Computed values

GGA-PBEsol gives a (001) slab of Pt$_2$Cu [I4/mmm] (16.7 Å thick film) a density of states within about 0.2 eV of the Fermi level of 1.356 states/eV per atom.
r²SCAN predicts that a neutral molybdenum-on-selenium antisite defect (Mo$_{Se}$) (next to 2 Mo and 1 Nb) in NbMoS$_2$Se$_2$ [P$\bar{1}$] (24 atoms per supercell, pure elements as reference) (remark: doubtful: it includes the strain energy of another functional's geometry) has a defect formation energy of 3.78 eV.
r²SCAN predicts that Li3PSe4 [I-42m] has an onset of strong absorption (10 per μm) of 3.141 eV, a reflectance at 589 nm of 17.88 %, a refractive index at 589 nm of 2.466, an extinction coefficient at 589 nm of 0.000, a refractive index at 193 nm of 2.420 and an extinction coefficient at 193 nm of 0.693.
r²SCAN gives Sc substituting for Ti in Ti3Al [P63/mmc] (1 in 18) a lattice constant a of 5.778 Å, a lattice constant c of 4.653 Å, a mean distance from the doped site to its 12 nearest neighbours of 2.917 Å and a change in volume per atom of 1.514 %.
HSE predicts that ordered Al$_{0.625}$In$_{0.375}$ [Amm2] has a calculated band gap of 0.00 eV.
r2SCAN+rVV10 gives Al substituting for Ni in NbNi2Si2 [I4/mmm] (1 in 10) a substitution energy of 1.00 eV.
r²SCAN predicts that a neutral zirconium monovacancy (V$_{Zr}$) in NaBiZr$_2$O$_6$ [C2/m] (30 atoms per supercell, pure elements as reference) has a defect formation energy of 10.83 eV.
DFT-LDA predicts that a neutral ruthenium monovacancy (V$_{Ru}$) (site 2 of 2) in Zr$_2$Ru$_3$PdSi$_3$ [Amm2] (36 atoms per supercell, pure elements as reference) (remark: doubtful: it includes the strain energy of another functional's geometry) has a defect formation energy of 1.79 eV.
HSE predicts that a (110) slab of Sc$_5$Ag$_4$In [P4/mmm] (7.2 Å thick film) has a calculated band gap of 0.00 eV.
GGA-PBEsol gives vysotskite (palladium sulfide) [P4$_2$/m] a volume of 16.9 Å³/atom. Experimentally, PdS (P42/m) has a volume of 17.07 Å³/atom (diffraction).
r²SCAN predicts that a neutral germanium monovacancy (V$_{Ge}$) (5-fold site) in SrMg$_4$Ge$_3$ [P4/mmm] (32-atom supercell) has a mean outward shift of the defect site's first shell of neighbours of -0.052 Å and a largest shift of a host atom of 0.157 Å.
HSE gives a neutral hafnium-on-titanium antisite defect (Hf$_{Ti}$) (3-fold site) in ordered Hf$_{0.5}$Ti$_{1.5}$C [P6$_3$/mmc] (48 atoms per supercell, pure elements as reference) (remark: doubtful: it includes the strain energy of another functional's geometry) a defect formation energy of 0.21 eV.
HSE gives manganese on the copper site (Mn$_{Cu}$) in Ta$_2$CuAl$_5$ [P4/mmm] (substituted fraction x = 1/4) a density of states within about 0.4 eV of the Fermi level of 0.354 states/eV per atom, a spin polarisation near the Fermi level of 6.05 %, a net spin moment of the cell of 4.279 μB and a largest spin moment on one atom of 4.141 μB.
MS-PBEl gives a (100) slab of ordered GaAs$_{0.6}$Sb$_{0.4}$ [I$\bar{4}$m2] (8.3 Å thick film) an ionization energy of 4.62 eV.
GGA-PBEsol predicts that a (100) slab of MgHg$_2$S$_3$ [Cmc2$_1$] (6.1 Å thick film) has an ionization energy of 6.15 eV.
MS-PBEl gives tantalum on the hafnium site (Ta$_{Hf}$) in HfNiAuAl [P$\bar{3}$m1] (substituted fraction x = 1/8) a density of states within about 0.4 eV of the Fermi level of 0.445 states/eV per atom.
HSE predicts that silver on the copper site (Ag$_{Cu}$) in Ba$_4$Mg$_2$RhCu [P$\bar{6}$m2] (substituted fraction x = 1/4) has a density of states within about 0.4 eV of the Fermi level of 0.706 states/eV per atom.
SCAN+rVV10 gives the (110) surface of ZnInSn [F-43m] (18.6 Å film) a work function of 4.27 eV.
HISS gives a neutral oxygen interstitial (O$_{i}$) in LiIrBi$_2$O$_6$ [R3] (30-atom supercell) a density of states within about 0.4 eV of the Fermi level of 0.222 states/eV per atom.
r²SCAN gives Zr6RuIn2 [P-62m] an energy of formation of -0.37 eV/atom.
MACE-MPA-0 (machine-learned potential) gives chlorine on the selenium site (Cl$_{Se}$) (site 1 of 3) in ordered Cd$_{0.5}$Hg$_{0.5}$Se$_{0.5}$Te$_{0.5}$ [P3m1] (substituted fraction x = 1/9) a substitution energy of -0.43 eV.
r2SCAN+SOC predicts that gallium on the gold site (Ga$_{Au}$) in Au$_2$In$_3$Sb [P$\bar{4}$m2] (substituted fraction x = 1/8) has a density of states within about 0.4 eV of the Fermi level of 0.347 states/eV per atom.
GGA-PBEsol predicts that a neutral oxygen interstitial defect (O$_{i}$) in LaGe$_5$ [Immm] (24-atom supercell) has a density of states within about 0.4 eV of the Fermi level of 0.410 states/eV per atom.
r²SCAN predicts that a neutral yttrium monovacancy (V$_{Y}$) (9-fold site) in Y$_5$InAl$_2$ [Fmmm] (32 atoms per supercell, pure elements as reference) has a defect formation energy of 2.53 eV.